DFT results

[r2SCAN+U] MoCeO4Cl (Pc): mean atomic volume = 15.8 Å3/atom [experiment: volume 15.71 Å³/atom (297 K, diffraction)]
[revTPSS] C15 Pt2Nd: a-axis lattice constant = 7.700 Å [experiment: a = 7.694 Å (C15 Cu2Mg type)]
[vdW-DF3-opt2] scheelite-type SrMoO4 (I41/a): mean atomic volume = 14.5 Å3/atom [experiment: volume 14.64 Å³/atom (298 K, diffraction)]
[vdW-DF2] full-Heusler GaHfPd2: mean atomic volume = 18.0 Å3/atom
[PBE0] ZnAs2 (P21/c): calculated bandgap = 1.52 eV [experiment: band gap 0.92 eV]
[rVV10] CaCl2-type CaBr2: heat of formation = -2.07 eV per atom [experiment: formation enthalpy -683 kJ/mol (298.15 K, solution calorimetry)]
[B3LYP] ZrCuRbSe3 (Cmcm): calculated bandgap = 1.52 eV [experiment: band gap 0.95 eV (diffuse reflectance)]
[rVV10] LiGdF4 (I41/a): elastic stiffness coefficient c33 = 153 GPa, elastic stiffness coefficient c44 = 35.8 GPa, elastic stiffness coefficient c66 = 24.2 GPa
[GGA-PBE] MoPt2-type Pt2V: a-axis lattice constant = 2.742 Å, lattice parameter b = 3.822 Å, c-axis lattice parameter = 8.419 Å [experiment: a = 2.73, b = 3.8, c = 8.323 Å (diffraction, on the paper's own axes)]
[vdW-DF2] cubic Rb2TeBr6: heat of formation = -1.09 eV per atom
[QSGW with the vertex] rhombohedral BiI3, r2SCAN+rVV10 optimized structure: calculated bandgap = 3.64 eV [experiment: optical gap 1.67 eV (rhombohedral R-3, single crystal)]
[CAM-B3LYP] Pb2V3O18Se5 (Pnma), after r2SCAN+U structural relaxation: calculated smallest direct gap = 7.28 eV
[LAK] orthorhombic RhLaO3: a-axis lattice constant = 5.824 Å, lattice parameter b = 8.007 Å, c-axis lattice parameter = 5.602 Å [experiment: a = 5.7, b = 7.897, c = 5.524 Å (294 K, diffraction, on the paper's own axes)]
[optB88-vdW] arcanite (K2SO4): heat of formation = -2.03 eV per atom [experiment: formation enthalpy -342.66 kcal/mol (II, 298 K)]
[OFR2] α-Sn (Fd-3m): zone-center transverse-optic mode frequency ωTO = 186 1/cm, zone-centre longitudinal optic mode frequency = 186 1/cm [experiment: zone-centre TO phonon 5.973 THz (α (diamond)), zone-centre LO phonon 200 cm⁻¹ (298 K, semiconducting form)]
[r2SCAN+D3] EuB6 (Pm-3m): mean atomic volume = 10.1 Å3/atom [experiment: volume 10.51 Å³/atom (diffraction)]